First-principles data

Measurements on ZnP2 (P21/c) find a static permittivity of 10.1 (along b). Calculations on ZnP2 in Pna2_1 with DFT (r2SCAN) yield a static εr of 9.9. Calculations on TeSeO6 in R-3 (+2.4% uniaxial strain along [0001]) with DFT (r2SCAN) yield a static εr of 17.8.